At the PET-MAD-S 1.6 (machine-learned potential) level, indium gallium aluminum nitride (InGa3Al2N6) (P31m) shows a cell volume per atom of 11.6 A^3/atom.

According to HSE06 hybrid DFT, Fe incorporated on the Cr sublattice in intermetallic TiCr (P6_3/mmc) (1/18 substitution) (remark: doubtful: the cells may differ in a second way, such as a distortion that only some of them made, so their differences needn't come from the stated change) has a substitution energy E_sub of -0.93 eV.

In the lab, PtFe (P4/mmm) shows a saturation moment per atom of 1.7 μB (magnetization). At the MS-PBEl level, intermetallic PtFe (Pmma) shows a net magnetization of 1.74 Bohr magnetons per atom.

According to r2SCAN+D3(BJ)-ATM, a (0 1 0)-oriented surface of vanadium titanium oxide (V2Ti2O7) (C2/m) (12.8 Å thin film) has a net magnetization of 0.36 Bohr magnetons per atom.

According to r2SCAN meta-GGA, As substituting for O in Ba2LaRuO6 (R-3) (1 in 18) (remark: not the ground state) has a total spin moment per cell of 8 μB and a largest local spin magnetic moment μ_spin of 1.712 μB.

According to r2SCAN meta-GGA, a neutral Ga vacancy in intermetallic Ca2LaCu4Ga2 (C2/m) (supercell size: 27 atoms) has a mean radial shift ⟨Δr⟩ of the defect's first neighbours (negative if inward) of -0.029 Å and a max. displacement of host atoms of 0.206 Å.

At the SCAN+rVV10 level, Cl4Cs2I2Ir (I4/mmm) shows a net magnetization of 0.11 Bohr magnetons per atom.

At the DFT (PBEsol) level, Ge incorporated on the Ga sublattice in intermetallic CaPtPdGa2 (I-4m2) (1/10 substitution) shows a substitution energy E_sub of -0.03 eV.

According to OFR2, Te incorporated on the P sublattice (4-fold site) in orthorhombic P2W (1/24 substitution) has an electronic density of states near the Fermi level (within about 0.4 eV) of 0.195 states/eV per atom.

According to r2SCAN+D3(BJ), Cd3SnSe4 (I-42m) has a theoretical minimum direct energy gap of 1.773 eV.

According to TASK, the (100) surface of YScInN3 (P4/nmm) (9.9 Å film) has a valence band maximum below the vacuum level of 3.37 eV.

According to r2SCAN meta-GGA, a neutral H interstitial in UV2O6 (P-31m) (27-atom cell, from the pure elements) (remark: doubtful: it includes the strain energy of another functional's geometry) has a formation energy of -1.14 eV.